{"formula": "Sc2Pt3Zn", "sg": "P-3m1", "xc": "r²SCAN", "D_calc [g/cm3]": 12.40, "average distance from each atom to its closest neighbor [Å]": 2.732, "unit cell dimension a [Å]": 4.553, "c-axis lattice parameter [Å]": 5.523, "mean distance d_avg of the 8 nearest atoms from the Pt site [Å]": 2.783}
{"formula": "TaCu3", "sg": "Pm-3m", "xc": "WC", "cell volume per atom [Å3/atom]": 13}
{"formula": "1T-platinum disulfide", "case": "+3% equibiaxial strain in (10-10)", "expt.": "unstrained PtS2 (P-3m1): volume = 18.26 Å³/atom (diffraction)", "xc": "GFN1-xTB (tight binding)", "cell volume per atom [Å3/atom]": 16}
{"formula": "TiZr2Zn3", "sg": "P4/mmm", "xc": "HSE", "DOS near EF (about ±0.4 eV) [states/eV per atom]": 0.359}
{"formula": "Ti2NiAu", "sg": "P4mm", "xc": "HSE", "cell volume per atom [Å3/atom]": 15}
{"formula": "Cs3LaIn2S6", "sg": "Cm", "xc": "r2SCAN+SOC", "computed smallest direct gap [eV]": 2.483}
{"formula": "Fr2Li3I4Br", "sg": "C2/m", "xc": "r2SCAN+D3(BJ)-ATM", "cell volume per atom [Å3/atom]": 38}
{"formula": "Ruddlesden-Popper Ba2SnO4", "sg": "I4/mmm", "case": "+1% uniaxial strain along [110]", "xc": "r2SCANh+SOC", "computed smallest direct gap [eV]": 4.554}
{"formula": "In3GaSe2S2", "sg": "R3m", "case": "+1% equibiaxial strain in (0001)", "xc": "rVV10", "remark": "without LO-TO splitting", "highest Γ-point phonon frequency [cm-1]": 263}
{"formula": "In2Al2PSb3", "sg": "R3m", "xc": "GAM", "ΔEf [eV per atom]": 0.2}
{"formula": "InGa3NP2As", "sg": "Pmm2", "case": "+1.5% biaxial strain in the (001) plane", "xc": "CAM-B3LYP", "computed band-gap energy [eV]": 3.2}
{"formula": "BaPdInGa", "sg": "R3m", "xc": "PET-MAD-S 1.6 (machine-learned potential)", "Voigt–Reuss–Hill shear modulus [GPa]": 21.33, "Young's modulus (Voigt–Reuss–Hill average) [GPa]": 56.40, "second-order elastic constant C11 [GPa]": 92.85, "second-order elastic constant C12 [GPa]": 50.16, "second-order elastic constant C13 [GPa]": 34.79, "second-order elastic constant C33 [GPa]": 64.90}
{"formula": "BaIn2TeSe3", "sg": "C2", "case": "-2% equibiaxial strain in (100)", "xc": "LAK", "computed smallest direct gap [eV]": 2.379}
{"formula": "PdGeTe4", "sg": "P2/m", "xc": "rVV10", "remark": "doubtful: it relaxed to a cell whose proportions differ from the given one's by over 8%", "cell volume per atom [Å3/atom]": 28}
{"formula": "Ga4Al2As3P3", "sg": "P3m1", "xc": "r²SCAN", "remark": "without LO-TO splitting", "highest Γ-point phonon frequency [cm-1]": 444}
{"formula": "AgAl3As2Te2", "sg": "P-4m2", "case": "+0.8% biaxial strain in the (100) plane", "xc": "GGA-PBEsol", "strain energy [meV per atom]": 1.163, "average of the two in-plane principal stresses (tension taken as positive) [GPa]": 0.885}